DFT results

Task: estimate the PET-OMAD-S (machine-learned potential) result for HfWTi3C5 (R3m).
Answer: formation energy -0.8 eV per atom

Task: estimate the revPBE result for half-Heusler YNiBi ((001) biaxial strain, ε = -3%).
Answer: computed band gap 0.2 eV

Q: What does PBE+U give for AgNiVF6 (P321)?
A: The formation energy is -2.4 eV per atom.

Task: estimate the PBEsol result for KBiNb$_{2}$O$_{6}$ (I$\bar{4}$2m, No. 121).
Answer: density 6.877 g/cm³, mean distance to the nearest neighbour 2.139 Å, lattice constant a 5.633 Å, lattice constant c 8.066 Å and mean distance from the Bi site to its 4 nearest neighbours 2.578 Å

Q: What does PBEsol give for an ultrathin sheet of CrPSe$_{4}$ (under an in-plane biaxial strain of +1.2%)?
A: The largest spin moment on one atom is 2.679 μB, the energy relative to the unstrained cell is 1.952 meV/atom and the mean in-plane stress, positive in tension is 0.766 N/m.

Task: estimate the PBE result for vacancy-ordered double perovskite Cs2SnCl6 (Fm-3m) (remark: doubtful).
Answer: hole mass (harmonic mean over directions) 2.208 m_e

Task: estimate the PBE result for ScInS$_{2}$Te (Imm2, No. 44) (remark: without LO-TO splitting).
Answer: highest zone-center phonon frequency 351 cm⁻¹

Task: estimate the PBE+D3(BJ) result for Ta$_{2}$NbTe$_{6}$ (Cm, No. 8).
Answer: shortest distance from Nb to its first shell of neighbours 2.669 Å and longest distance from Nb to its first shell of neighbours 2.895 Å

Task: estimate the LDA result for V$_{4}$Ni$_{4}$PbSi$_{3}$ (P$\bar{4}$3m, No. 215).
Answer: net magnetic moment 0.3 μB per atom

Task: estimate the PBE0@PBE result for tetragonal AgGaS$_{2}$ ((001) biaxial strain, ε = +3%).
Answer: computed smallest direct gap 2.652 eV
When unstrained AgGaS2 (chalcopyrite, I-42d) is measured, the band gap is 2.75 eV.

Q: What does PBE give for Mg$_{6}$ZnO$_{7}$ (R$\bar{3}$m, No. 166) ((0001) biaxial strain, ε = -1.2%)?
A: The mean electron effective mass is 0.44 electron masses.

Task: estimate the PBE+D3(BJ) result for CdI2-type MgCl$_{2}$.
Answer: bulk modulus 22 GPa

Q: What does HSE06@PBE give for Sr$_{2}$ZrSnO$_{6}$ (I4/m, No. 87)?
A: The computed band gap is 6.0 eV.

Task: estimate the PBEsol result for rocksalt ScSe (under uniaxial strain of +0.8% in the [111] direction).
Answer: density of states within about 0.2 eV of the Fermi level 0.589 states/eV per atom, mean Fermi velocity 6.683 10⁵ m/s, energy relative to the unstrained cell 0.271 meV/atom and uniaxial stress, positive in tension 0.547 GPa

Task: estimate the PBE result for TlCl (Fm$\bar{3}$m, No. 225) (under uniaxial strain of +2.25% in the [001] direction).
Answer: lowest optical phonon at the zone centre (negative if imaginary) 43.26 cm⁻¹ and mean electronic relative permittivity 3.989
Measurements on unstrained TlCl (Pm-3m) find an electronic permittivity of 5.1 (table mostly at 300 K).

Q: What does LDA give for MgTaNbO$_{6}$ (P4$_{2}$nm, No. 102) ((001) biaxial strain, ε = +0.75%)?
A: The computed band gap is 2.4 eV.

Q: What does PBEsol give for Li$_{3}$Co$_{2}$AuO$_{6}$ (C2/m, No. 12)?
A: The volume is 9 Å³ per atom.

Q: What does PBEsol give for NaF (Fm$\bar{3}$m, No. 225) (fixed AgF cell)?
A: The Poisson's ratio (Hill average) is 0.153, the longitudinal speed of sound in a polycrystal is 4.496 km/s, the transverse speed of sound in a polycrystal is 2.877 km/s and the elastic Debye temperature is 385.7 K.
Experiment gives unstrained NaF (Fm-3m) a Poisson's ratio of 0.24 (single crystal, 300 K, isotropic average of handbook single-crystal elastic constants) and a Debye temperature of 491.5 K (from elastic constants, ultrasonic elastic constants at low temperature). Experiment gives unstrained NaF (cubic, Fm-3m) a transverse speed of sound of 3.33 km/s (single crystal, 298 K). Experiment gives unstrained NaF (rock salt, Fm-3m) a longitudinal speed of sound of 5.66 km/s (polycrystal).

Q: What does PBE give for Al$_{3}$As$_{2}$Sb (I$\bar{4}$m2, No. 119) ((001) biaxial strain, ε = -2%)?
A: The energy relative to the unstrained cell is 6.346 meV/atom and the mean in-plane stress, positive in tension is -2.034 GPa.

Task: estimate the SevenNet-l3i5 (machine-learned potential) result for Cs$_{4}$GaNbBr$_{12}$ (R$\bar{3}$m, No. 166).
Answer: volume 40 Å³ per atom

Task: estimate the PET-OMat-S (machine-learned potential) result for gamma′-Fe$_{4}$C ((001) biaxial strain, ε = +1%).
Answer: volume 11 Å³ per atom

Q: What does PBEsol+U give for Ni$_{2}$GeO$_{4}$ (Fd$\bar{3}$m, No. 227) (FM)?
A: The net magnetic moment is 0.6 μB per atom.

Task: estimate the r2SCAN result for LuAg$_{2}$GaO$_{4}$ (P$\bar{1}$, No. 2) (ordered variant in P$\bar{1}$).
Answer: hole mass (harmonic mean over directions) 1.360 m_e

Q: What does rev-vdW-DF2 give for NbWS2Se2 (P3m1)?
A: The density of states within about 0.2 eV of the Fermi level is 0.476 states/eV per atom.